Simulation summary

Calculations on cubic MoCl3 (space group #221) with WC yield a cell volume per atom of 26.5 Å³ per atom. As measured, MoCl3 (C2/c) has a volume of 22.32 Å³/atom (diffraction).